DFT results

At the r²SCAN level, wurtzite SiGe shows a cell volume per atom of 21.3 Å^3/atom.
According to PBE, Ta2Se5 (I4/mmm) has a cell volume per atom of 40.0 Å^3/atom.
According to SevenNet-l3i5 (machine-learned potential), cubic SbK$_3$ has a cell volume per atom of 39.5 Å^3/atom. As measured, it has a volume of 38.29 Å³/atom (diffraction).
At the rev-vdW-DF2 level, trigonal TaSbBr (P3m1) shows a cell volume per atom of 24.2 Å^3/atom.
At the r²SCAN level, trigonal Al$_3$Cu$_2$ (P-3m1) (+1.6% biaxial strain parallel to (0001)) shows a cell volume per atom of 14.9 Å^3/atom.
According to PET-OMAD-S+D3(BJ) (machine-learned potential), rhombohedral Ta$_2$LiNaS$_6$ (R32) (external pressure of 5 GPa) has a cell volume per atom of 18.1 Å^3/atom.
According to optB88-vdW, Rb5Cl3Br2 (Immm) has a cell volume per atom of 37.3 Å^3/atom.
According to revPBE, cubic MoSb (Pm-3m) has a cell volume per atom of 19.0 Å^3/atom.
According to LDA, GeSi2 (C2/c) (-3.6% biaxial strain in the (001) plane) has a cell volume per atom of 19.0 Å^3/atom.
According to PBEsol, tetragonal AlInN$_2$ (I-42d) has a cell volume per atom of 12.7 Å^3/atom.
At the SevenNet-l3i5 (machine-learned potential) level, rhombohedral GaBi$_2$ScO$_6$ (R3) shows a cell volume per atom of 13.2 Å^3/atom.
According to CHGNet 0.3.0 (machine-learned potential), H2TeO3 (P1) (at 5 GPa) (remark: doubtful: it relaxed to a cell whose proportions differ from the given one's by over 8%) has a cell volume per atom of 9.7 Å^3/atom.
According to r2SCAN+rVV10, B1 NaBr (+2.4% biaxial strain parallel to (001)) has a cell volume per atom of 26.3 Å^3/atom. When unstrained NaBr (Fm-3m) is measured, the volume is 26.64 Å³/atom (diffraction).
According to PBE, Ni2MnIn (Fm-3m) has a cell volume per atom of 13.8 Å^3/atom. Experimentally, it has a volume of 13.96 Å³/atom (diffraction).
According to PBE, rock-salt CeO has a cell volume per atom of 15.6 Å^3/atom.
At the SevenNet-l3i5 (machine-learned potential) level, rhombohedral ZrHfCN (R3m) shows a cell volume per atom of 12.4 Å^3/atom.